r2SCAN meta-GGA gives HfGeO$_{4}$ (#141) a volume of 11.6 A^3/atom. As measured, HfGeO4 (I41/a) has a volume of 10.34 Å³/atom (diffraction). r2SCAN meta-GGA predicts that Nb$_{7}$Ru$_{6}$B$_{8}$ (#175) has an enthalpy of formation of -0.67 eV/atom.